Simulation summary

r2SCAN+SOC run on Ca5PdAg4 [P4/mmm], under uniaxial strain of +1% in the [100] direction finished: theoretical band gap Eg = 0.0 eV
HSE06 run on Y2Pt4MgGa [P-3m1] finished: theoretical band gap Eg = 0.0 eV
PBEsol run on Zr2PdMn3Al2 [P3m1], -0.8% biaxial strain in the (10-10) plane finished: theoretical band gap Eg = 0.0 eV
RS-DDH run on chalcopyrite AgGaS2 [I-42d] finished: theoretical band gap Eg = 2.2 eV [measured: band gap 2.73 eV]
LDA run on BeNa2GeS4 [I-4] finished: theoretical band gap Eg = 2.8 eV
HSE06 run on KCd2Hg2Sb3 [R-3m], on the lattice of KCd2Hg2As3 finished: theoretical band gap Eg = 0.0 eV
PBEsol+U run on K2BaMnV2O8 [P-3m1] finished: theoretical band gap Eg = 2.9 eV
HSE06 run on SrMoO3 [Imma], +6.75% shear strain between [100] and [001] finished: theoretical band gap Eg = 0.0 eV
optPBE-vdW run on RePd5 [Cmmm] finished: theoretical band gap Eg = 0.0 eV
r2SCAN50 run on ZrSnO4 [Pmmm] finished: theoretical band gap Eg = 7.3 eV
HSE06 run on FeAu3C6N6 [P-31m] (remark: doubtful: the run may have ended in a false, metastable or unconverged electronic or spin state) finished: theoretical band gap Eg = 0.0 eV
LDA run on MgCd2Zn4Te7 [R3m], at 1 GPa finished: theoretical band gap Eg = 0.8 eV
PBEsol run on Ag2HgSiSe3Te [Cm], -1.5% biaxial strain in the (010) plane (remark: doubtful: the gap is so narrow that the bands may be crossed or inverted) finished: theoretical band gap Eg = 0.1 eV
r2SCAN run on Ta3Ti2W3 [Immm], under uniaxial strain of -1.6% in the [001] direction finished: theoretical band gap Eg = 0.0 eV
HSE06 run on ordered Cd0.75Zn0.25Te0.5Se0.5 [Pm], P1 configuration, 58% heteroatomic pairs finished: theoretical band gap Eg = 1.4 eV
r2SCAN run on cubic antiperovskite Ca3GeO finished: theoretical band gap Eg = 0.2 eV [measured: Ca3GeO (Imma): band gap 0.8 eV (powder, diffuse reflectance)]
SCAN0 run on LiGeBiTe3 [P3m1] finished: theoretical band gap Eg = 1.7 eV
HSE06 run on ordered Sn0.5Ge2Si0.5N4 [I-4] finished: theoretical band gap Eg = 3.2 eV
HSE06 run on LiAgPb2Cl6 [R3] finished: theoretical band gap Eg = 4.7 eV
HSE06 run on NiZrO3 [R-3] finished: theoretical band gap Eg = 4.7 eV
r2SCAN run on Au6In2SnSb [P-6m2] finished: theoretical band gap Eg = 0.0 eV
HISS run on C40 TiSi2, +2% (10-10) biaxial strain finished: theoretical band gap Eg = 0.0 eV [measured: unstrained TiSi2 (face-centred orthorhombic, Fddd): band gap 0 eV (a metal, no gap)]
r2SCAN run on Ba2SeH2 [I4/mmm] finished: theoretical band gap Eg = 2.5 eV
HSE06 run on Ba3Sr3Ir3Al2Ga [Cm] finished: theoretical band gap Eg = 0.0 eV
HSE06 run on Nb2Co4Al3 [P-3m1] finished: theoretical band gap Eg = 0.0 eV
r2SCAN run on CoPd5 [R32], -1% biaxial strain in the (0001) plane finished: theoretical band gap Eg = 0.0 eV
HLE17 run on Pt3PdCo4 [P4mm] finished: theoretical band gap Eg = 0.0 eV
HSE06+D3 run on C2H4N2Se2 [P21/c] finished: theoretical band gap Eg = 2.6 eV
HSE06@PBE run on ordered GaP0.6As0.4 [C2], -1% (010) biaxial strain finished: theoretical band gap Eg = 2.0 eV [measured: unstrained GaP0.6As0.4 (alloy, F-43m): band gap 2.1 eV (300 K)]
r2SCAN run on ordered HgSnS1.5Te0.5 [Cm] finished: theoretical band gap Eg = 0.3 eV
r2SCAN run on Ba3ZrTi2O9 [P-3m1] finished: theoretical band gap Eg = 2.6 eV
PBEsol run on Cr3NbTi2N6 [P3m1] finished: theoretical band gap Eg = 0.0 eV